[DFT-HSE06] orthorhombic Ag5SbS4 (Cmc21, No. 36): calculated minimum direct band gap = 1.57 eV [experiment: band gap 1.62 eV (stephanite, powder, diffuse reflectance spectroscopy)]
[DFT-PBE] TaRe3 (Pm-3n): mean atomic volume = 16.0 A^3/atom
[DFT-r2SCAN] rhombohedral AIS (R-3m, No. 166): E_form = -0.53 eV atom⁻¹
[DFT-r2SCAN] Pt2CuB2 (P63/mmc): density = 13.65 g/cm³, cohesive energy Ec = 5.56 eV atom⁻¹, total density of states (TDOS) at EF = 0.22 per eV per atom